Na3SbS3 [R3c] was studied in PBEsol, where its cell volume per atom equals 22.4 A^3/atom. Cu2VN2Br [P-6m2] was studied in PBEsol (remark: doubtful), where its cell volume per atom equals 11.9 A^3/atom. Within PBEsol, a two-dimensional crystal of MoSeTe (+3% uniaxial strain along the shortest lattice vector) (remark: without LO-TO splitting) is found to have a highest Γ-point phonon frequency of 324 cm-1. Within PET-OMAD-S (machine-learned potential), Sn [Pm-3m] is found to have a Hill shear modulus of 15.22 GPa, a VRH Young's modulus of 41.41 GPa, a C11 of 120.1 GPa, a C12 of 14.26 GPa, a C44 of 4.25 GPa and an isotropic Poisson ratio (VRH) of 0.361. In the lab, Sn (I41/amd) shows a Poisson's ratio of 0.36. In the lab, Sn (body-centred tetragonal, I41/amd) shows a shear modulus of 19 GPa. In the lab, Sn (β (tetragonal), I41/amd) shows a Young's modulus of 44 GPa.